Calculated properties

Q: What does a calculation of masses (PBEsol's bands fitted to HSE06's, without spin-orbit coupling) give for ZrSeS (space group P-3m1)?
A: The complexity factor of the electrons in HSE06 is 5.3, the density-of-states mass of the electrons in HSE06 is 1.96 mₑ, the electron mass in HSE06, in the lightest direction is 0.47 mₑ, the electron mass in HSE06, in the heaviest direction is 2.26 mₑ, the least vertical distance from the electrons' band to the next, near its edge, in HSE06 is 0.02 eV and the assured complexity factor of the electrons in HSE06 is 5.3.

Task: estimate the DFT-HSE06 result for orthorhombic CsYHgSe3 (space group Cmcm, #63).
Answer: calculated least direct gap 2.36 eV
As measured, CsYHgSe3 (Cmcm) has a band gap of 2.54 eV (single crystal, (001) face, single-crystal optical absorption).

Q: What does the Bethe-Salpeter equation (on r2SCAN's bands) give for monoclinic Hg2SbF7 (space group C2/m, #12)?
A: The total oscillator strength of the first bright exciton is 4.55 per nm³, the height of the lowest singlet exciton above the lowest triplet is 761.7 meV, the best-polarised oscillator strength of the first bright exciton is 13.7 per nm³, the binding energy of the lowest singlet exciton by the Bethe-Salpeter equation is 1.172 eV and the height of the first bright exciton above the lowest singlet is 0.000 meV.

Q: What does r2SCAN, from the optical spectrum give for BiThN (space group P4/nmm) (wavelength: 1064, thickness: 10)?
A: The plasma energy of the free electrons is 4.95 eV.

Task: estimate the r2SCAN, from the optical spectrum result for tetragonal Ta2W (space group I4/mmm, #139).
Answer: plasma energy of the free electrons 7.03 eV

Task: estimate the r2SCAN+rVV10 result for triclinic EuCl9 (space group P1, #1) (remark: the magnetic order is undecided).
Answer: net magnetic moment 0.6 μB/atom

Q: What does DFT-r2SCAN give for tetragonal CaBe2N2 (space group I4/mcm, #140)?
A: The mass of the electrons' large polaron is 0.684 mₑ, the Fröhlich coupling α of the electrons is 1.47, the binding of the electrons' large polaron is 102.6 meV, the Fröhlich coupling α of the holes is 4.05, the binding of the holes' large polaron is 283.1 meV and the mean energy of the longitudinal polar phonons is 67 meV.

Q: What does DFT-r2SCAN give for tetragonal LaCoN (space group P4_2/mmc, #131)?
A: The largest atomic moment is 1.41 μB, the magnetisation is 0.00 T, the size of the spin polarisation at Fermi level is 0.0 % and the lead of parallel spins over the best other order is -8 meV per magnetic atom.